Computed values

DFT-PBEsol gives BaZnSi (space group P-6m2, hexagonal) (remark: without LO-TO splitting) a highest-frequency Γ mode without LO–TO splitting of 268 1/cm.
PET-OMat-S (machine-learned potential) gives Zn2GeS4 (space group I-42m) (remark: without LO-TO splitting) a highest-frequency Γ mode without LO–TO splitting of 373 1/cm.
DFT-PBEsol gives WZ indium phosphide (uniaxial [1-100] strain of +0.75%) (remark: without LO-TO splitting) a highest-frequency Γ mode without LO–TO splitting of 325 1/cm. In experiments on unstrained InP (zincblende, F-43m), the highest zone-centre phonon is 308.2 cm⁻¹ (4.2 K, quoted from earlier work).
DFT-PBEsol predicts that AlB7N8 (space group P3m1, trigonal) (-0.5% (0001) biaxial strain) (remark: without LO-TO splitting) has a highest-frequency Γ mode without LO–TO splitting of 1260 1/cm.
DFT-PBEsol predicts that ZrTiW2N2 (space group Amm2, orthorhombic) (remark: without LO-TO splitting) has a highest-frequency Γ mode without LO–TO splitting of 727 1/cm.
DFT-r2SCAN gives Pt7Ni2 (space group P-31m, trigonal) (+1.6% (11-20) biaxial strain) (remark: without LO-TO splitting) a highest-frequency Γ mode without LO–TO splitting of 189 1/cm.
PET-OMAD-S (machine-learned potential) predicts that Cs2GeCl5I (space group I4mm) (remark: without LO-TO splitting) has a highest-frequency Γ mode without LO–TO splitting of 296 1/cm.
PET-MAD-S 1.6 (machine-learned potential) gives FrNS3 (space group R3m) (remark: without LO-TO splitting) a highest-frequency Γ mode without LO–TO splitting of 848 1/cm.
rVV10 gives titanium monofluoride (space group R-3m, rhombohedral) (at p = 6 GPa) (remark: without LO-TO splitting) a highest-frequency Γ mode without LO–TO splitting of 542 1/cm.
DFT-HSE06 gives AgZrRuRh (space group F-43m, cubic) (remark: without LO-TO splitting) a highest-frequency Γ mode without LO–TO splitting of 177 1/cm.
DFT-r2SCAN gives Pt3Se8 (space group R-3, rhombohedral) (remark: without LO-TO splitting) a highest-frequency Γ mode without LO–TO splitting of 216 1/cm.
DFT-PBEsol gives Si2SnGe (space group Cc, monoclinic) (uniaxial [001] strain of +2%) (remark: without LO-TO splitting) a highest-frequency Γ mode without LO–TO splitting of 466 1/cm.
DFT-PBEsol predicts that Sr4Se2BrCl3 (space group Cm, monoclinic) (remark: without LO-TO splitting) has a highest-frequency Γ mode without LO–TO splitting of 193 1/cm.
DFT-PBEsol gives calcium orthostannate (space group Pbam, orthorhombic) (at p = 12 GPa) (remark: without LO-TO splitting) a highest-frequency Γ mode without LO–TO splitting of 643 1/cm.
GFN1-xTB (tight binding) gives Sn2Ge5C (space group Cmm2, orthorhombic) (+1.6% (100) biaxial strain, out-of-plane dimension fixed) (remark: without LO-TO splitting) a highest-frequency Γ mode without LO–TO splitting of 410 1/cm.
DFT-HSE06 gives CsRb2Cl3 (space group P-3m1, trigonal) (remark: without LO-TO splitting) a highest-frequency Γ mode without LO–TO splitting of 148 1/cm.
HSE12 predicts that NbRh2Hg (space group I4/mmm, tetragonal) (remark: without LO-TO splitting) has a highest-frequency Γ mode without LO–TO splitting of 196 1/cm.
DFT-PBEsol predicts that Ba6ZrTe3Se5 (space group Fmm2) (remark: without LO-TO splitting) has a highest-frequency Γ mode without LO–TO splitting of 172 1/cm.
DFT-HSE06 gives Ba2NaAuO4 (space group P4/mmm) (remark: without LO-TO splitting) a highest-frequency Γ mode without LO–TO splitting of 623 1/cm.
DFT-r2SCAN predicts that KPdO6Br (space group P312, trigonal) (remark: without LO-TO splitting) has a highest-frequency Γ mode without LO–TO splitting of 670 1/cm.
DFT-PBEsol gives Cd4MgS5 (space group I-4m2) (remark: without LO-TO splitting) a highest-frequency Γ mode without LO–TO splitting of 357 1/cm.
DFT-PBEsol predicts that Al5P4As (space group Imm2, orthorhombic) (remark: without LO-TO splitting) has a highest-frequency Γ mode without LO–TO splitting of 442 1/cm.
optB88-vdW gives iridium oxide (space group P4_2/mnm, tetragonal) (remark: doubtful: the result may have an error that comes from the set-up or the analysis; without LO-TO splitting) a highest-frequency Γ mode without LO–TO splitting of 729 1/cm. Experiment gives it a highest zone-centre phonon of 752 cm⁻¹ (rutile, A1g, highest of Raman-active modes only, Raman scattering).
DFT-HSE06 predicts that ZrTaW8 (space group P-1, triclinic) (remark: without LO-TO splitting) has a highest-frequency Γ mode without LO–TO splitting of 279 1/cm.
DFT-r2SCAN gives ZrAuZn (space group I4mm, tetragonal) (remark: without LO-TO splitting) a highest-frequency Γ mode without LO–TO splitting of 191 1/cm.
DFT-r2SCAN gives CaAg4P2 (space group Cmmm, orthorhombic) (remark: without LO-TO splitting) a highest-frequency Γ mode without LO–TO splitting of 395 1/cm.
DFT-PBEsol gives Be2SnSiP4 (space group I-4, tetragonal) (remark: without LO-TO splitting) a highest-frequency Γ mode without LO–TO splitting of 620 1/cm.
DFT-r2SCAN predicts that Ag2ZnSiO4 (space group I-42m) (remark: without LO-TO splitting) has a highest-frequency Γ mode without LO–TO splitting of 876 1/cm.
DFT-PBEsol gives niobium monosulfide (space group P-6m2, hexagonal) (remark: without LO-TO splitting) a highest-frequency Γ mode without LO–TO splitting of 375 1/cm.
DFT-PBEsol gives Rb4TlF5 (space group I4, tetragonal) (remark: without LO-TO splitting) a highest-frequency Γ mode without LO–TO splitting of 202 1/cm.
DFT-PBEsol predicts that Y2ZnNi3 (space group R-3m, rhombohedral) (remark: without LO-TO splitting) has a highest-frequency Γ mode without LO–TO splitting of 260 1/cm.
DFT-PBEsol predicts that Ir2PdCd3 (space group Cmmm) (remark: without LO-TO splitting) has a highest-frequency Γ mode without LO–TO splitting of 198 1/cm.